Calculated properties

Calculations on CdSnS₂ in C2/m (+2.4% biaxial strain in the (001) plane) with N12 yield a lowest optical phonon at the zone centre (negative if imaginary) of -50.89 cm⁻¹.
With GGA-PBEsol, we obtain for Cs₂KWF₆ in Fm3̄m a lowest optical phonon at the zone centre (negative if imaginary) of -45.84 cm⁻¹.
With MACE-MPA-0 (machine-learned potential), we obtain for Ti₂InN in R3̄m (on the lattice of Hf2InN) a lowest optical phonon at the zone centre (negative if imaginary) of 59.53 cm⁻¹.
Calculations on α-diplatinum silicide (+2% uniaxial strain along [001]) with MACE-MPA-0 (machine-learned potential) yield a lowest optical phonon at the zone centre (negative if imaginary) of 136.3 cm⁻¹.
Calculations on zinc blende ZnO (+2.4% uniaxial strain along [001], other dimensions held) with HSE06 yield a lowest optical phonon at the zone centre (negative if imaginary) of 365.1 cm⁻¹.
With r²SCAN, we obtain for wolframite-type ScNbO4 in P2/c a lowest optical phonon at the zone centre (negative if imaginary) of 140.1 cm⁻¹, a mean lattice thermal conductivity at 300 K of 8.212 W/(m K) and a mean lattice thermal conductivity at 300 K with a single isotope of each element of 8.216 W/(m K).
With HSE06, we obtain for HfThF₈ in I4̄m2 a lowest optical phonon at the zone centre (negative if imaginary) of 63.16 cm⁻¹.
Calculations on Y₄BiP₂Se in P2/m with MACE-MPA-0 (machine-learned potential) yield a lowest optical phonon at the zone centre (negative if imaginary) of 72.01 cm⁻¹.
Calculations on I2Br in C2 (+3% uniaxial strain along [010], other dimensions held) with vdW-DF-C09 yield a lowest optical phonon at the zone centre (negative if imaginary) of 31.87 cm⁻¹.
Calculations on NaZr₂SbTe₂ in R3̄m with r²SCAN yield a lowest optical phonon at the zone centre (negative if imaginary) of 74.28 cm⁻¹.
With GGA-PBEsol, we obtain for BaCdOS in P6₃mc a lowest optical phonon at the zone centre (negative if imaginary) of 46.89 cm⁻¹, a mean electronic relative permittivity of 5.173, a long-wavelength refractive index (mean over directions) of 2.275 and a birefringence (extraordinary less ordinary index) of -0.220.
Calculations on TaZnGaMg in I-4m2 with HISS yield a lowest optical phonon at the zone centre (negative if imaginary) of 118.3 cm⁻¹.
Calculations on Mn₂CoAl in F4̄3m (-0.5% uniaxial strain along [001]) with GGA-PBEsol (remark: doubtful) yield a lowest optical phonon at the zone centre (negative if imaginary) of 257.8 cm⁻¹.
With HSE06, we obtain for GeVAsO₆ in P312 a lowest optical phonon at the zone centre (negative if imaginary) of -208.1 cm⁻¹.
With r²SCAN, we obtain for Sn₇C in P4̄3m (+4.5% shear strain between [001] and [110]) a lowest optical phonon at the zone centre (negative if imaginary) of 42.98 cm⁻¹.
With r2SCAN+D3(BJ), we obtain for YSbSe₄ in P1̄ (at 0.5 GPa) a lowest optical phonon at the zone centre (negative if imaginary) of 49.26 cm⁻¹.
Calculations on ZrTiV4Mo6 in C2/m with r²SCAN yield a lowest optical phonon at the zone centre (negative if imaginary) of 128.7 cm⁻¹.
Calculations on CaFe2O4-type strontium indium oxide with r²SCAN yield a lowest optical phonon at the zone centre (negative if imaginary) of 71.34 cm⁻¹, a mean electronic relative permittivity of 4.183 and a long-wavelength refractive index (mean over directions) of 2.045.
With r²SCAN, we obtain for AuAlS2 in I4/mcm (on the lattice of InAlS2) a lowest optical phonon at the zone centre (negative if imaginary) of -161.0 cm⁻¹.
With r2SCAN+D3(BJ)-ATM, we obtain for α-cristobalite germanium oxide in P4₁2₁2 (+3% biaxial strain in the (110) plane, other dimensions held) a lowest optical phonon at the zone centre (negative if imaginary) of 69.52 cm⁻¹, a mean electronic relative permittivity of 2.731 and a long-wavelength refractive index (mean over directions) of 1.653. In experiments on unstrained GeO2 (P42/mnm), the electronic permittivity is 4.1 (in the basal plane). In experiments on unstrained GeO2 (quartz, P3121), the refractive index is 1.735.
Calculations on Zr2Co in I4/mmm with PET-OMat-S (machine-learned potential) yield a lowest optical phonon at the zone centre (negative if imaginary) of 140.7 cm⁻¹.
With PET-OMat-S (machine-learned potential), we obtain for Ni₅AuSn₆ in R3̄ (at 8 GPa) a lowest optical phonon at the zone centre (negative if imaginary) of 67.95 cm⁻¹.
Calculations on NbCo₂Cu in P4/mmm with SevenNet-0 (machine-learned potential) (remark: doubtful: it relaxed to a cell whose proportions differ from the given one's by over 8%) yield a lowest optical phonon at the zone centre (negative if imaginary) of 88.60 cm⁻¹.
Calculations on BaCaIrAgN in Imma (+1% biaxial strain in the (001) plane) with HSE06 yield a lowest optical phonon at the zone centre (negative if imaginary) of 19.48 cm⁻¹.
With r²SCAN, we obtain for ZnGaPS in R3m a lowest optical phonon at the zone centre (negative if imaginary) of 77.89 cm⁻¹, a mean electronic relative permittivity of 7.245, a mean lattice thermal conductivity at 300 K of 31.57 W/(m K), a lattice thermal conductivity across the c axis at 300 K of 30.56 W/(m K), a mean lattice thermal conductivity at 300 K with a single isotope of each element of 33.07 W/(m K) and a long-wavelength refractive index (mean over directions) of 2.692.
Calculations on BeZn₃Se₄ in Pm (+2.4% biaxial strain in the (010) plane, other dimensions held) with GGA-PBEsol yield a lowest optical phonon at the zone centre (negative if imaginary) of 57.91 cm⁻¹, a mean electronic relative permittivity of 6.989 and a long-wavelength refractive index (mean over directions) of 2.644.
Calculations on TaW₅ in Cmmm (at 1.5 GPa) with HSE06 yield a lowest optical phonon at the zone centre (negative if imaginary) of 157.6 cm⁻¹.
With HSE06, we obtain for Y3Co2Ga in P4/mmm (-2.25% biaxial strain in the (001) plane, other dimensions held) a lowest optical phonon at the zone centre (negative if imaginary) of 89.51 cm⁻¹.
With GGA-PBEsol, we obtain for ScPdNiIn in F4̄3m a lowest optical phonon at the zone centre (negative if imaginary) of 106.4 cm⁻¹, an electron-phonon coupling constant λ of 0.416 and an electrons' mean free path at 300 K of 6.000 nm.
With r²SCAN, we obtain for MgGa₄O₇ in C2/c (at 1.5 GPa) a lowest optical phonon at the zone centre (negative if imaginary) of 74.01 cm⁻¹, a mean electronic relative permittivity of 3.213 and a long-wavelength refractive index (mean over directions) of 1.792.
Calculations on InAl₅As₃P₃ in P3m1 (-3% biaxial strain in the (0001) plane) with GGA-PBEsol yield a lowest optical phonon at the zone centre (negative if imaginary) of 34.28 cm⁻¹.
Calculations on Ca₂FeO₃ in P3̄m1 with PET-OMat-S (machine-learned potential) yield a lowest optical phonon at the zone centre (negative if imaginary) of 125.2 cm⁻¹.